Calculations on RbLi2AcBi2(11-20) (P-3m1) (7.3 Å thick layer) with PBEsol yield an ionization potential of 3.4 eV. Calculations on a two-dimensional (2D) nanosheet of Sb2STe2 (Pm) (number of layers: 1) with MS-B86bl (remark: doubtful) yield an ionization potential of 5.2 eV. With HSE06, we obtain for In4AlP3Sb2(100) (I-4m2) (8.6 Å thick layer) an ionization potential of 5.1 eV. Calculations on a two-dimensional (2D) nanosheet of SiAsS (P-1) (4-layer stack) with HSE03 (remark: doubtful: the cell may not be fully relaxed) yield an ionization potential of 5.6 eV. With HSE06, we obtain for a two-dimensional (2D) nanosheet of ditin trisulfide (Sn2S3) (P21/m) (2-layer stack) an ionization potential of 6.0 eV. In experiments on Sn2S3 (Pnma), the ionisation energy is 4.66 eV (single crystal, XPS valence band edge and secondary electron cutoff). Calculations on the (100) surface of BaRuIrGe2 (I-4m2) (8.5 Å film) with HISS yield an ionization potential of 3.9 eV. With PBEsol, we obtain for orthorhombic perovskite zinc metagermanate(001) (7.5 Å thick layer) an ionization potential of 7.1 eV. With HSE06, we obtain for Al5PAsSb3(100) (Imm2) (8.4 Å thick layer) an ionization potential of 5.2 eV. Calculations on a (10-10)-oriented surface of magnesium monosulfide (MgS) (P63mc) (10.4 Å thick layer) with PBEsol yield an ionization potential of 4.4 eV. With HISS, we obtain for the (11-20) surface of YbZn2As2 (P-3m1) (8.3 Å film) an ionization potential of 4.4 eV. Calculations on NiAsO4(110) (I41md) (13.2 Å thick layer) with GAM yield an ionization potential of 7.2 eV. Calculations on Sn2Ge3Se4Te(010) (Cm) (4.1 Å thick layer) with r²SCAN yield an ionization potential of 5.0 eV. With rev-vdW-DF2, we obtain for a two-dimensional (2D) nanosheet of Ga4Se3S (Cm) (number of layers: 1) (remark: doubtful) an ionization potential of 6.2 eV. Calculations on InGa3PAs3(010) (P1) (4.0 Å thick layer) with HSEsol yield an ionization potential of 5.8 eV. With r²SCAN+D4, we obtain for MgZnO2(100) (Pmma) (19.1 Å thick layer) an ionization potential of 5.3 eV. With SCAN, we obtain for a (001)-oriented surface of zirconium titanate (ZrTiO4) (P21) (5.1 Å thick layer) an ionization potential of 4.9 eV. With LDA, we obtain for orthorhombic TlO4Cl(001) (Pnma) (11.2 Å thick layer) an ionization potential of 7.4 eV. With rVV10, we obtain for a two-dimensional (2D) nanosheet of CaFAt (P4/nmm) (3-layer stack) an ionization potential of 5.8 eV. With r²SCAN, we obtain for a (100)-oriented surface of bismuth indate (BiInO3) (Pna21) (6.0 Å thick layer) an ionization potential of 6.3 eV. With PBEsol, we obtain for Fr2SnI4(100) (I4/mmm) (12.3 Å thick layer) an ionization potential of 4.6 eV. With WC, we obtain for InCdBr3(010) (Pnma) (8.1 Å thick layer) an ionization potential of 6.1 eV. Calculations on MgZn4S4Se(100) (Imm2) (3.9 Å thick layer) with PBEsol yield an ionization potential of 5.9 eV. Calculations on GeSc2Te4(100) (I-4m2) (5.8 Å thick layer) with r²SCAN yield an ionization potential of 5.1 eV. With HSE06, we obtain for Al3As2Sb(010) (Pmn21) (12.4 Å thick layer) an ionization potential of 5.5 eV.